DFT results

At the HSEsol level, WSSe (P-3m1, trigonal) shows a computed band gap of 1.19 eV. Experimentally, WSSe (P3m1) has an optical gap of 1.89 eV (film, 1 layer, 4 K, reflectance contrast and photoluminescence).
At the DFT (PBEsol) level, a 2D slab of Zr3Cl4F2 shows an avg. NN distance r_NN of 2.389 Å, a distance between the outermost atomic planes of 3.558 Å, a unit-cell edge length a of 5.610 Å, a mean nearest-neighbour (NN) distance of chlorine for a coordination number of 3 of 2.577 Å and a mean nearest-neighbour (NN) distance of fluorine for a coordination number of 3 of 2.238 Å.
According to CHGNet 0.3.0 (machine-learned potential), an orthorhombic palladium monogermanide(010) slab (thickness t = 5.4 Å) has a surface energy of 0.63 J m-2.
According to DFT-LDA, tin-site arsenic (next to 4 Hf, 4 Ni and 2 Ti) in HfTiNi2Sn2 (Pmn2_1, orthorhombic) (1 of 8 replaced) (remark: doubtful: it includes the strain energy of another functional's geometry) has a ΔE_sub of -0.26 eV.